Computed values

Within SevenNet-l3i5 (machine-learned potential), LiAuB2C2 (#164) (remark: without LO-TO splitting) is found to have a top zone-centre optical mode of 1091 cm⁻¹. the magnesium zinc chloride MgZnCl4 (#65) was studied in DFT (PBE) (remark: without LO-TO splitting), where its top zone-centre optical mode equals 318 cm⁻¹. Within PET-MAD-S 1.6 (machine-learned potential), the W-Nb compound WNb (#65) (remark: without LO-TO splitting) is found to have a top zone-centre optical mode of 197 cm⁻¹. CaMgAsI (#25) was studied in DFT (PBE) (remark: without LO-TO splitting), where its top zone-centre optical mode equals 325 cm⁻¹. Within DFT (PBE), PbSrTi2O6 (I-42m) (remark: without LO-TO splitting) is found to have a top zone-centre optical mode of 775 cm⁻¹. Within DFT (PBEsol), 312 MAX phase Ti3C2Ge (+1.5% biaxial strain parallel to (0001), zero out-of-plane strain) (remark: without LO-TO splitting) is found to have a top zone-centre optical mode of 658 cm⁻¹. As measured, unstrained Ti3C2Ge (P63/mmc) has a highest zone-centre phonon of 664 cm⁻¹ (highest Raman-active mode, A1g, Raman spectroscopy). Within PET-MAD-S 1.6 (machine-learned potential), In2AlP2Sb (#119) (+1.5% biaxial strain parallel to (001)) (remark: without LO-TO splitting) is found to have a top zone-centre optical mode of 373 cm⁻¹. Within PET-OMAD-S+D3(BJ) (machine-learned potential), the mercury zinc sulfide HgZnS2 (#156) (+1% biaxial strain parallel to (10-10)) (remark: without LO-TO splitting) is found to have a top zone-centre optical mode of 334 cm⁻¹. Within DFT (PBE), Sc2InN3 (Immm) (at 6 GPa) (remark: without LO-TO splitting) is found to have a top zone-centre optical mode of 554 cm⁻¹. Within AM05, the Hf-Ag compound Hf2Ag (#139) (+3% biaxial strain parallel to (001), zero out-of-plane strain) (remark: without LO-TO splitting) is found to have a top zone-centre optical mode of 153 cm⁻¹. Within PET-OMat-S (machine-learned potential), the gold chromium telluride AuCrTe2 (#164) (remark: without LO-TO splitting) is found to have a top zone-centre optical mode of 173 cm⁻¹. Within DFT (PBEsol), Ba2YNbO6 (Fm-3m) (+1% biaxial strain in the (111) plane) (remark: without LO-TO splitting) is found to have a top zone-centre optical mode of 792 cm⁻¹. In experiments on unstrained Ba2YNbO6 (Fm-3m), the highest zone-centre phonon is 806 cm⁻¹ (powder, Raman). the cesium mercury phosphide Cs4HgP2 (#166) was studied in PET-OMAD-S (machine-learned potential) (remark: without LO-TO splitting), where its top zone-centre optical mode equals 322 cm⁻¹. Within SevenNet-l3i5 (machine-learned potential), La2CH (#166) (remark: without LO-TO splitting) is found to have a top zone-centre optical mode of 486 cm⁻¹. Within DFT-LDA, C (#166) (+1.6% biaxial strain parallel to (0001), zero out-of-plane strain) (remark: without LO-TO splitting) is found to have a top zone-centre optical mode of 1519 cm⁻¹. Measurements on unstrained C (diamond, Fd-3m) find a highest zone-centre phonon of 1331 cm⁻¹ (Raman). half-Heusler MgCuSb (+1.5% biaxial strain parallel to (001)) was studied in PET-MAD-S 1.6 (machine-learned potential) (remark: without LO-TO splitting), where its top zone-centre optical mode equals 217 cm⁻¹. Sr2ZrTiO6 (Pmm2) was studied in DFT (PBE) (remark: without LO-TO splitting), where its top zone-centre optical mode equals 736 cm⁻¹. the magnesium zinc oxide MgZnO2 (#115) (-0.5% biaxial strain parallel to (001)) was studied in rigid-ion Morse (force field) (remark: without LO-TO splitting), where its top zone-centre optical mode equals 612 cm⁻¹. Within r²SCAN+rVV10, the beryllium mercury oxide Be3HgO4 (#121) (remark: without LO-TO splitting) is found to have a top zone-centre optical mode of 706 cm⁻¹. the gallium phosphide GaP (#205) (cell parameters taken from GaAs) was studied in PET-OMAD-S (machine-learned potential) (remark: without LO-TO splitting), where its top zone-centre optical mode equals 321 cm⁻¹. Experiment gives unstrained GaP (F-43m) a highest zone-centre phonon of 364.8 cm⁻¹ (far-infrared ellipsometry). Al3AsBi2 (P3m1) was studied in DFT (r2SCAN) (remark: without LO-TO splitting), where its top zone-centre optical mode equals 348 cm⁻¹. the gallium aluminum antimonide GaAlSb2 (#160) (-2.4% biaxial strain parallel to (0001)) was studied in DFT (PBEsol) (remark: without LO-TO splitting), where its top zone-centre optical mode equals 327 cm⁻¹. Within MEAM (force field), hcp Al (remark: without LO-TO splitting) is found to have a top zone-centre optical mode of 296 cm⁻¹. Within PET-OMat-S (machine-learned potential), Ag6SiMoO8 (#146) (remark: without LO-TO splitting) is found to have a top zone-centre optical mode of 831 cm⁻¹.